Calculated properties

Q: What does PBE0 give for a substitutional N impurity at the O site (N(O)) (3-fold site) in M'-YTaO4 (6.25% N doping) (remark: doubtful)?
A: The computed widest DOS gap near the Fermi level EF is 3.101 eV.
Measurements on YTaO4 (P2/c) find an optical gap of 5.1 eV (at an unstated temperature, from absorption and luminescence, on a powder).

Task: estimate the PBE+D3(BJ) result for a substitutional Pb impurity at the Ga site (Pb(Ga)) (site 3 of 4) in trigonal Ga4Se3S (P3m1, trigonal) (6.25% Pb doping) (remark: doubtful: the moment doesn't fit the electron count, so bands are partly filled on this k-mesh).
Answer: total spin magnetic moment of the cell 0.556 μ_B and maximum local spin moment 0.070 μ_B